Calculated properties

cesium potassium oxide (CsKO) [#12] was studied in DFT (r2SCAN), where its DOS effective mass of electrons mde equals 0.42 m_e, its minimum directional electron effective mass equals 0.38 m_e, its largest principal value of the conduction-band effective mass tensor equals 0.47 m_e, its CB to CB+1 separation ΔE at the CBM k-point equals 2.02 eV, its valence-band DOS effective mass equals 14.58 m_e and its effective hole mass mh* along the direction of smallest mass equals 3.97 m_e.

Within G0W0@r2SCAN, potassium titanium oxide (K2Ti3O7) [#39] (gap: G0W0) is found to have a computed lowest direct QP bandgap (G0W0, before subtracting the exciton binding energy) of 6.46 eV.

Within linear response in PBEsol, antiperovskite AlLa3N [#221] is found to have a total EPC strength of 0.40.

When HfAl3 (I4/mmm) is measured, the band gap is 0 eV (metallic, no gap). D023 hafnium trialuminide was studied in r2SCAN+rVV10, where its computed band gap equals 0.00 eV.

As measured, SiO2 (P42/mnm) has a bulk modulus of 316 GPa (stishovite, adiabatic). Within DFT (r2SCAN), stishovite (silicon dioxide) [#136] is found to have a B0 of 310 GPa.

Within the Bethe-Salpeter equation (on r2SCAN's bands), Rb2O2·2H2O [Immm] is found to have a lowest singlet exciton binding energy from the Bethe–Salpeter equation of 2.704 eV, an energy of the first bright exciton relative to the lowest singlet exciton of 391 meV, a first bright exciton's total oscillator strength of 0.43 per nm³, a f_osc (first bright exciton, optimal polarization) of 1.3 per nm³ and a singlet-triplet splitting of the lowest excitons of 1071.9 meV.

When BaPtSi3 (I4mm) is measured, the superconducting temperature is 2.25 K (BaNiSn3 type). barium platinum silicide (BaPtSi3) [#107] was studied in anisotropic Eliashberg theory in PBEsol, where its superconducting critical temperature Tc (anisotropic Migdal–Eliashberg) equals 1.1 K.

Within DFT (r2SCAN), BaTbFe2O5 [Pmma] is found to have a D_calc of 7.04 g/cm³ and a formation energy with respect to competing phases of 29 meV/atom.

In experiments on CaSO4 (Cmcm), the highest zone-centre phonon is 1160 cm⁻¹ (Raman). calcium sulphate [#63] was studied in DFT (r2SCAN) (remark: without LO-TO splitting), where its highest Γ-point phonon frequency equals 1244 1/cm.

intermetallic Ti2TaRe [#216] was studied in DFT (r2SCAN), where its net magnetization equals 0.62 μB per atom.

Within hybrid DFT (HSE06), GaAlN2 [P3m1] is found to have a computed Eg^dir of 4.24 eV, a D_calc of 4.76 g/cm³ and a formation energy with respect to competing phases of 8 meV/atom.

intermetallic YAu2Sn [#225] was studied in DFT-PBE, where its formation energy per atom equals -0.70 eV atom⁻¹.

intermetallic ReNi4 [#87] was studied in DFT-PBE, where its average volume per atom equals 11.5 Å³/atom.

In the lab, NaGaH4 (Cmcm) shows a volume of 13.32 Å³/atom (diffraction). NaGaH4 [I41/a] was studied in DFT (r2SCAN), where its average volume per atom equals 11.7 Å³/atom.

samarium indium oxide (SmInO3) [#185] was studied in DFT (r2SCAN) (remark: 4f moments left out), where its net magnetization equals 0.00 μB per atom.

Experimentally, CuSe (P63/mmc) has a volume of 19.31 Å³/atom (diffraction). CuSe [F-43m] was studied in DFT-PBEsol, where its average volume per atom equals 19.7 Å³/atom.

Within DD-r2SCANH with spin-orbit coupling, rubidium hydroxide [#36] is found to have a computed band gap of 7.85 eV.

Experiment gives GaAgSiSe4 (orthorhombic) a density of 5.003 g/cm³ (180 K, calculated from X-ray cell). Within DFT (r2SCAN), GaAgSiSe4 [#7] is found to have a D_calc of 4.90 g/cm³, a formation energy with respect to competing phases of 14 meV/atom and a cohesive energy of 3.45 eV atom⁻¹.

lithium praseodymium bromide (Li2PrBr3) [#160] was studied in DFT (r2SCAN), where its average volume per atom equals 23.2 Å³/atom.

Within hybrid DFT (HSE06), lithium gold phosphide (Li2AuP) [#15] is found to have a computed Eg^dir of 0.37 eV.

rubidium gold antimonide (Rb3Au3Sb2) [#166] was studied in r2SCAN+rVV10 (remark: without LO-TO splitting), where its highest Γ-point phonon frequency equals 188 1/cm.

rubidium gold chloride (RbAuCl2) [#140] was studied in r2SCAN+rVV10, where its computed Eg^dir equals 3.78 eV.

cadmium titanium oxide (Cd2Ti3O8) [#12] was studied in DFT (r2SCAN), where its D_calc equals 5.27 g/cm³, its formation energy with respect to competing phases equals 12 meV/atom and its cohesive energy equals 5.71 eV atom⁻¹.

Within DFT (r2SCAN), CuSi2P3 [#44] is found to have a D_calc of 3.30 g/cm³, a formation energy with respect to competing phases of -95 meV/atom, a cohesive energy of 4.17 eV atom⁻¹ and a density of states at the Fermi level of 0.05 per eV per atom.

Within hybrid DFT (HSE06), lutetium gold oxide (LuAuO2) [#166] (remark: without LO-TO splitting) is found to have a highest Γ-point phonon frequency of 670 1/cm.

Within r2SCAN+rVV10, LiIn3Br6 [P21/c] is found to have a D_calc of 4.74 g/cm³, a formation energy with respect to competing phases of 24 meV/atom and a cohesive energy of 2.87 eV atom⁻¹.

intermetallic Ca2ZnGa2 [#63] was studied in r2SCAN+rVV10, where its D_calc equals 4.18 g/cm³, its formation energy with respect to competing phases equals 26 meV/atom, its cohesive energy equals 2.91 eV atom⁻¹ and its density of states at the Fermi level equals 0.36 per eV per atom.

Within DFT (r2SCAN), strontium metaniobate [#147] is found to have a maximum zone-center phonon frequency without the nonanalytic correction of 778 1/cm, a phonon frequency ω of the strongest Raman-active mode with 120 < ω < 400 cm⁻¹ of 127 1/cm, a differential Raman cross-section per unit volume of the most intense peak between 120 and 400 cm⁻¹ of 238.9 10⁻⁹ per cm and steradian, a combined scattering efficiency of all Raman peaks from 120 to 400 cm⁻¹ (longitudinal optical phonons omitted) of 547.1 10⁻⁹ per cm and steradian and a fraction of the full spectrum's integrated Raman intensity due to the strongest line from 120 to 400 cm⁻¹ of 17 %.

SrB2S4 [#97] was studied in r2SCAN+rVV10, where its D_calc equals 2.93 g/cm³, its formation energy with respect to competing phases equals 8 meV/atom and its cohesive energy equals 4.95 eV atom⁻¹.

Within r2SCAN+rVV10, P4O7S [Pmc21] is found to have a formation energy per atom of -1.72 eV atom⁻¹.

rubidium zirconium sulfide (Rb2ZrS3) [#63] was studied in the Bethe-Salpeter equation (on r2SCAN's bands), where its lowest singlet exciton binding energy from the Bethe–Salpeter equation equals 0.688 eV, its energy of the first bright exciton relative to the lowest singlet exciton equals 0.000 meV, its first bright exciton's total oscillator strength equals 0.70 per nm³, its f_osc (first bright exciton, optimal polarization) equals 2.1 per nm³ and its singlet–triplet energy gap ΔEST equals 89.3 meV.

In the lab, YAl3(BO3)4 (R32) shows a thermal conductivity of 11.891 W/(m K) (single crystal, along a). Within Boltzmann equation in PET-MAD, on a structure that the potential relaxed and DFT didn't, YAB (yttrium aluminum borate) (temperature: 300) is found to have a mean lattice thermal conductivity κL at 300 K (BTE, machine learning potential) of 8.79 W/mK, a MLIP-BTE lattice thermal conductivity κL in the best-conducting direction at 300 K of 10.06 W/mK, a smallest eigenvalue of κ_lat (ML potential, phonon BTE, T = 300 K) of 8.15 W/mK, a κph anisotropy ratio (max/min, 300 K, MLFF + BTE) of 1.23, an average isotopically pure lattice thermal conductivity at 300 K (BTE, machine-learning potential) of 8.84 W/mK and a mode-averaged relative phonon linewidth ⟨Γ/ω⟩ (MLFF + BTE, 300 K) of 1.2 %.